Simulation summary

1. Mn₃Ni₃SbAs₂ (space group P-62m, #189): r2SCAN meta-GGA energy of formation -0.3 eV/atom
2. Ni₃I₂O₁₂ (space group P-3, #147): r2SCAN+U largest atomic moment 1.72 μB, magnetisation 0.00 T, lead of parallel spins over the best other order -1 meV per magnetic atom
3. Al₂O₂BrCl (space group Pmm2, #25): r2SCAN+rVV10 bulk modulus 54 GPa
4. Mn₃Cr₂Se₆ (space group R-3, #148): r2SCAN meta-GGA volume 20 Å³/atom
5. Li₃Fe₃Te₂O₁₂ (space group P1, #1): r2SCAN meta-GGA volume 11 Å³/atom
6. cristobalite-type BAsO₄ (space group I-4, #82): an optimally tuned hybrid with spin-orbit coupling computed band gap 8.8 eV
7. ThPa2Hf2P5 (space group P63/mmc): r2SCAN meta-GGA shear modulus 65 GPa, Young's modulus 169 GPa
8. AuS₂I (space group C2/m, #12): r2SCAN+D4 volume 26 Å³/atom
9. InNbO₃ (space group P1, #1), spin-unpolarized: r2SCAN meta-GGA energy of formation -2.3 eV/atom
10. TlZn3PTe3 (space group R3m): HSE06 hybrid DFT computed least direct gap 0.87 eV
11. CaHfN₂(10-14) slab (space group R-3m, #166), against: water: HSE06, with the vacuum from r2SCAN ionisation energy by HSE06 3.81 eV, electron affinity by HSE06 2.36 eV
12. Mn₂GeSiTe₆ (space group R3, #146), transition: Curie: PBE force theorem, Monte Carlo Curie temperature by the force theorem 102 K
13. BaHgGeSe₄ (space group I-4, #82): DFT (PBE) density 5.54 g/cm³, energy above competing phases 11 meV/atom, cohesive energy 3.14 eV/atom; vs expt.: BaHgGeSe4 (orthorhombic, Ama2): density 5.812 g/cm³ (153 K, calculated from lattice parameters, X-ray)
14. UNiSi (space group Pnma, #62): r2SCAN meta-GGA largest atomic moment 2.01 μB, magnetisation 0.00 T, size of the spin polarisation at Fermi level 0.0 %, lead of parallel spins over the best other order -16 meV per magnetic atom
15. Li₂SiN₂ (space group I-42d, #122): r2SCAN meta-GGA volume 9 Å³/atom
16. Mg2Fe3CrO8 (space group R-3m): r2SCAN+U net moment 0.9 μB/atom
17. CrCl2 (space group Pnnm): r2SCAN+U spin polarisation of a current along its best direction 0.0 %, largest altermagnetic splitting 0.00 eV, mean altermagnetic splitting 0.000 eV, lead of the best altermagnetic order over the best other -8.6 meV per magnetic atom
18. ReRu3Pt2 (space group P-62m): DFT (PBE) density 16.82 g/cm³, energy above competing phases 7 meV/atom, cohesive energy 6.58 eV/atom, states at Fermi level 0.83 per eV per atom
19. RbAlMo₂O₈ (space group P-3m1, #164): DFT (PBEsol) net moment 0.0 μB/atom
20. KFeO₂ (space group I-42d, #122): HSE06 hybrid DFT volume 16 Å³/atom; vs expt.: KFeO2 (Pbca): volume 15.55 Å³/atom (diffraction)
21. SrSO₄·2H₂O (space group C2/c, #15): r2SCAN+rVV10 density 2.76 g/cm³, energy above competing phases 19 meV/atom, cohesive energy 4.38 eV/atom
22. NbSI (space group F-43m): r2SCAN+rVV10 energy of formation -1.0 eV/atom
23. Ni₃MnFe₂O₈ (space group R3m, #160): r2SCAN meta-GGA net moment 0.2 μB/atom
24. Cs₂NiAs₂ (space group C2/m, #12): r2SCAN meta-GGA density 4.60 g/cm³, energy above competing phases 41 meV/atom, cohesive energy 2.86 eV/atom